Computed values

With r2SCAN+SOC, we obtain for Ca2AuZn2 (space group Immm) a formation energy per atom of -0.50 eV/atom.
Calculations on W2MoS5Te (space group Cm, no. 8) with DFT-LDA yield a calculated lowest direct band-gap energy E_dir of 1.286 eV.
With HSE06+D3(BJ), we obtain for C5P4 (space group R3c, no. 161) (under 1 GPa) a lowest ω_opt(Γ) (< 0 if imaginary) of 43.02 cm^-1.
With AM05, we obtain for Be5Pt intermetallic (space group F-43m, no. 216) ((001) in-plane biaxial strain of -1.2%) a mean atomic volume of 8.5 Å³ per atom.
With GGA-PBEsol, we obtain for TaIr7 intermetallic (space group Fm-3m, no. 225) an electronic density of states near the Fermi level (within about 0.2 eV) of 0.782 states/eV per atom, an isotropic shear modulus μ (Hill approximation) of 224.6 GPa, an aggregate Young's modulus Y (VRH) of 560.0 GPa, an elastic modulus C11 of 602.8 GPa, an elastic modulus C12 of 250.9 GPa and an elastic modulus C44 of 264.5 GPa.
With r2SCAN meta-GGA, we obtain for RuCu3Al4 intermetallic (space group Cmmm, no. 65) a formation energy per atom of -0.41 eV/atom.
Calculations on V6PtNi (space group Pm-3) with DFT-LDA yield a formation energy per atom of -0.30 eV/atom.
With vdW-DF2, we obtain for strontium hafnium platinum arsenide (SrHfPtAs2) (space group I-4m2, no. 119) a mean atomic volume of 24.9 Å³ per atom.
Calculations on barium rhodium gallium arsenide (BaRh2GaAs) (space group I4mm, no. 107) ((100) in-plane biaxial strain of -1%) with r2SCAN meta-GGA yield a c lattice constant of 11.98 Å, a mass density of 7.685 g/cc, an average nearest-neighbour interatomic distance of 2.621 Å, a shortest Rh nearest-neighbour distance of 2.412 Å, a longest Rh bond length in the first coordination shell of 2.460 Å and a (100) out-of-plane strain of 0.701 %.
With MACE-MPA-0 (machine-learned potential), we obtain for BaAs2Bi (space group C2/m) a formation energy per atom of -0.52 eV/atom.
With HSE06 hybrid DFT, we obtain for barium hafnium zirconium oxide (Ba3HfZr2O9) (space group P-3m1, no. 164) (strained +1.12% in shear between [0001] and [11-20]) (remark: without LO-TO splitting) a highest-frequency Γ mode without LO–TO splitting of 796 cm^-1.
Calculations on Ta2CrCo3 (space group R-3m) with r2SCAN meta-GGA (remark: doubtful: the cells may be in different spin or electronic states, so their differences needn't come from the stated change) yield a mean atomic volume of 12.6 Å³ per atom.
With GGA-PBEsol, we obtain for lanthanum cobalt silicide (LaCo2Si) (space group R-3m, no. 166) an elastic modulus C13 of 72.76 GPa, an elastic modulus C33 of 155.0 GPa, an elastic modulus C44 of 17.94 GPa, a ν_VRH of 0.341, a longitudinal wave speed cL in a polycrystal of 4.544 km s⁻¹ and a transverse sound velocity vt of the polycrystalline aggregate of 2.230 km s⁻¹.
With rVV10, we obtain for Bi3SbTe6 (space group Pm, no. 6) a formation energy per atom of -0.20 eV/atom.
With GGA-PBEsol, we obtain for ordered Si0.5Ge0.375Sn0.125 (space group Cm, no. 8) (biaxially strained by -3% in the (001) plane, cell otherwise fixed) (remark: without LO-TO splitting) a highest-frequency Γ mode without LO–TO splitting of 517 cm^-1.
With SevenNet-0 (machine-learned potential), we obtain for zirconium iridium nickel silicide (ZrIrNiSi2) (space group I-4m2, no. 119) a mean atomic volume of 14.9 Å³ per atom.
Calculations on Mg4MoTeO10 (space group Amm2, no. 38) with GAM yield a mean atomic volume of 12.4 Å³ per atom.
With HSEsol, we obtain for CuBC4N4 (space group P-43m, no. 215) ([001] axis strained by -4.5%, remaining dimensions unchanged) (remark: without LO-TO splitting) a highest-frequency Γ mode without LO–TO splitting of 2413 cm^-1.
Calculations on Y2SiTe (space group P4/mmm, no. 123) with HSEsol yield an incompressibility of 73 GPa.
In experiments on In0.5Ga0.5N (alloy, wurtzite, P63mc), the band gap is 1.75 eV (film, 295 K, optical absorption). With PBE0-1/3, we obtain for ordered In0.5Ga0.5N (space group R3m, no. 160) (under 4 GPa) a calculated lowest direct band-gap energy E_dir of 2.664 eV.
With PET-OMat-S (machine-learned potential), we obtain for Pt3Cu2 (space group R-3m) (at 16 GPa) a lowest ω_opt(Γ) (< 0 if imaginary) of 50.78 cm^-1.
With PET-OMat-S (machine-learned potential), we obtain for zinc phosphide (Zn2P) (space group Fm-3m, no. 225) (remark: without LO-TO splitting) a highest-frequency Γ mode without LO–TO splitting of 210 cm^-1.
With r2SCAN meta-GGA, we obtain for gold chromium oxide (AuCrO2) (space group R-3m, no. 166) (fixed AuNiO2 cell) a lowest ω_opt(Γ) (< 0 if imaginary) of 113.8 cm^-1.
Calculations on magnesium zirconium nitride (MgZrN2) (space group Pnma, no. 62) with TASK yield a calculated lowest direct band-gap energy E_dir of 2.273 eV.